{"formula": "tungsten hafnium oxide (WHfO4)", "sg": "P2/c", "xc": "DFT (PBEsol)", "formation energy [eV per atom]": -2.70}
{"formula": "MoSTe", "sg": "P-3m1", "xc": "DFT-LDA", "remark": "doubtful: it includes the strain energy of another functional's geometry", "formation energy [eV per atom]": -0.62}
{"formula": "Cu2CoF6", "sg": "P-3m1", "xc": "PBE+U", "formation energy [eV per atom]": -1.92}
{"formula": "GeS2Sn", "sg": "Pm", "xc": "DFT-LDA", "formation energy [eV per atom]": -0.43}
{"formula": "Cd3SSe2", "sg": "I4/mmm", "xc": "PET-OMat-S (machine-learned potential)", "formation energy [eV per atom]": -0.48}
{"formula": "magnesium cadmium lead oxide (Mg2CdPbO4)", "sg": "P4mm", "xc": "r2SCAN+rVV10", "remark": "doubtful: it includes the strain energy of another functional's geometry", "formation energy [eV per atom]": -1.79}
{"formula": "Pb2SSe", "sg": "C2/m", "xc": "r2SCAN meta-GGA", "formation energy [eV per atom]": -0.67}
{"formula": "Al3As3Ga2N2", "sg": "Cm", "xc": "PET-OMat-S (machine-learned potential)", "formation energy [eV per atom]": -0.42}
{"formula": "lithium lead tantalum oxide (Li2PbTa2O7)", "sg": "I4/mmm", "xc": "r2SCAN meta-GGA", "formation energy [eV per atom]": -2.65}
{"formula": "B2 AlRh", "xc": "DFT (PBEsol)", "formation energy [eV per atom]": -1.07, "experiment": "formation enthalpy = -212.7 kJ/mol (powder, direct synthesis calorimetry)"}
{"formula": "BrI2K3", "sg": "P-3m1", "xc": "DFT (PBE)", "formation energy [eV per atom]": -1.68}
{"formula": "Ag3Cu3Sn2 intermetallic", "sg": "R-3m", "xc": "PET-OMat-S (machine-learned potential)", "formation energy [eV per atom]": 0.07}
{"formula": "Ti7Cu3Al4 intermetallic", "sg": "P4mm", "xc": "DFT (PBE)", "formation energy [eV per atom]": -0.27}
{"formula": "NbMo", "sg": "Cmm2", "xc": "r2SCAN meta-GGA", "formation energy [eV per atom]": -0.07}
{"formula": "AuInSeTe", "sg": "R3m", "xc": "PET-OMAD-S (machine-learned potential)", "formation energy [eV per atom]": -0.17}
{"formula": "vanadium mononitride (VN)", "sg": "P63/mmc", "xc": "PBE+rVV10L", "remark": "doubtful: it includes the strain energy of another functional's geometry", "formation energy [eV per atom]": -1.18, "experiment": "VN (Fm-3m): formation enthalpy = -217.1 kJ/mol, or -1.125 eV/atom (298.15 K)"}
{"formula": "SnSiO4", "sg": "C2", "xc": "MS2", "remark": "doubtful: it includes the strain energy of another functional's geometry", "formation energy [eV per atom]": -2.17}
{"formula": "Ge3Sn", "sg": "P63mc", "xc": "DFT (PBE)", "formation energy [eV per atom]": 0.05}
{"formula": "Au3In2Ag intermetallic", "sg": "C2/m", "xc": "PET-OMat-S (machine-learned potential)", "formation energy [eV per atom]": -0.10}
{"formula": "palladium(II) selenide (PdSe)", "sg": "P63/mmc", "xc": "r2SCAN meta-GGA", "formation energy [eV per atom]": -0.30}
{"formula": "GeSSeSn", "sg": "R3m", "xc": "PET-OMAD-S (machine-learned potential)", "formation energy [eV per atom]": -0.35}
{"formula": "indium gallium selenide (InGaSe2)", "sg": "R3m", "xc": "r2SCAN+rVV10", "formation energy [eV per atom]": -0.63}
{"formula": "scandium aluminum nitride (Sc4Al3N7)", "sg": "Cm", "xc": "PET-OMat-S (machine-learned potential)", "formation energy [eV per atom]": -1.56}
{"formula": "SSe6Zn7", "sg": "Imm2", "xc": "PET-OMAD-S (machine-learned potential)", "formation energy [eV per atom]": -0.69}
{"formula": "Ni4AuCuSn2 intermetallic", "sg": "R-3m", "xc": "revPBE", "formation energy [eV per atom]": -0.07}
{"formula": "NaBeAs", "sg": "P63/mmc", "xc": "PET-MAD-S 1.6 (machine-learned potential)", "formation energy [eV per atom]": -0.54}
{"formula": "C3HfSi2", "sg": "Imm2", "xc": "PET-OMAD-S (machine-learned potential)", "formation energy [eV per atom]": 0.26}
{"formula": "Ge2MgO7Sr2", "sg": "P-421m", "xc": "SevenNet-0 (machine-learned potential)", "formation energy [eV per atom]": -2.45}
{"formula": "gadolinium gold germanide (GdAu4Ge2)", "sg": "P42/mmc", "xc": "PBE+U", "formation energy [eV per atom]": -0.35}
{"formula": "lead germanide (PbGe3)", "sg": "P3m1", "xc": "rSCAN", "formation energy [eV per atom]": 0.22}
{"formula": "Sn2GeSiO8", "sg": "P2/m", "xc": "r2SCAN+D3(BJ)", "formation energy [eV per atom]": -2.07}
{"formula": "BiAlO3", "sg": "C2/m", "xc": "MACE-MPA-0 (machine-learned potential)", "formation energy [eV per atom]": -2.06}